intermetallic Al₄MnCu [#123]
functional: SCAN+rVV10
remark: doubtful: it includes the strain energy of another functional's geometry
formation energy from the elements: -0.21 eV per atom

tantalum niobium oxide TaNbO₅ [#6], +2.4% biaxial strain in (001), no Poisson relaxation
functional: DFT-PBEsol
remark: doubtful
electron effective mass m*: 0.45 m_0

hafnium vanadium silicide Hf₂VSi₂ [#127]
functional: SCAN
near-Fermi-level density of states (DOS, window half-width ≈ 0.2 eV): 0.462 states/eV per atom

cesium indium selenide CsInSe [#129]
functional: DFT-r2SCAN
optical transition energy (median): 3.557 eV

C5H3Br2N [Fmm2]
functional: rVV10
orientationally averaged effective hole mass (harmonic average): 1.202 m_0

Pb2CdS2Se [Imm2]
functional: evGW0@r2SCAN
calculated E_gap: 1.13 eV

dimanganese boride [#140], (001)-plane biaxial strain: +1.5%
functional: r2SCAN+rVV10
calculated E_gap: 0.00 eV
measured: unstrained Mn2B (phase not stated): band gap 0 eV (a metal, no gap)

intermetallic FeCo₄Zn₂Sn [#123]
functional: DFT (LDA)
mL (most magnetic element): 0.058 μ_B
ν (Hill average): 0.333
vL (polycrystal): 5.703 km s⁻¹
transverse wave speed cT in a polycrystalline solid: 2.852 km s⁻¹
Debye temperature (elastic): 421.2 K

Al2 C6 Cl10 N2 S4 [#2]
functional: HISS
calculated minimum direct band gap: 1.677 eV
orientationally averaged effective hole mass (harmonic average): 3.978 m_0

C₁₆H₂₄Br₄CuN₂ [#5]
functional: r2SCAN+D3(BJ)
remark: doubtful
orientationally averaged effective hole mass (harmonic average): 5.527 m_0

intermetallic Nb₄Ga₃ [#139]
functional: DFT-r2SCAN
mass per unit volume: 8.047 g cm⁻³
avg. NN distance rNN: 2.798 Å
length of lattice vector a: 3.457 Å
c: 20.05 Å
average distance from the Ga site to its 10 nearest neighbors: 2.844 Å

cerium lutetium potassium fluoride CeLuK₂F₈ [#123]
functional: DFT-PBEsol
formation energy from the elements: -3.58 eV per atom

B2 Ba1 F2 O3 [#157]
functional: r2SCAN+rVV10
electron effective mass m*: 1.42 m_0

intermetallic Nb₅W₄ [#139], (001)-plane biaxial strain: -1.5%
functional: DFT-r2SCAN
calculated E_gap: 0.00 eV

K2CoTe2 [Ibam], spins ferromagnetic
functional: optB88-vdW
net magnetization: 0.55 μB/atom

lead tin zinc sulfide PbSnZnS₃ [#107]
functional: SevenNet-0 (machine-learned potential)
remark: without LO-TO splitting
highest Γ-point phonon frequency: 279 1/cm

Cu2 Ge1 S3 Te1 Zn1 [#8]
functional: DFT-r2SCAN
mean atomic volume: 20.5 Å3/atom

intermetallic CoAg [#166], at a pressure of 2 GPa
functional: DFT-PBEsol
calculated E_gap: 0.00 eV

scandium sesquioxide [#61]
functional: DFT-r2SCAN
mean atomic volume: 11.5 Å3/atom
measured: Sc2O3 (Ia-3): volume 11.92 Å³/atom (diffraction)

intermetallic Ni₂Ti₃Cu₃Al₂ [#6]
functional: MACE-MPA-0 (machine-learned potential)
formation energy from the elements: -0.22 eV per atom

intermetallic CsRbCd₂Bi₂ [#99]
functional: PET-MAD-S 1.6 (machine-learned potential)
bulk modulus B0: 17 GPa

rubidium aluminum fluoride Rb₃AlF₆ [#139]
functional: DFT (LDA)
remark: doubtful
orientationally averaged effective hole mass (harmonic average): 7.109 m_0

Au1 P1 Te1 [#8], uniaxial strain ∥ [010]: +1.2%
functional: DFT-PBEsol
mean atomic volume: 21.8 Å3/atom

intermetallic RhAg₃Pd₂ [#123]
functional: TPSS
net magnetization: 0.15 μB/atom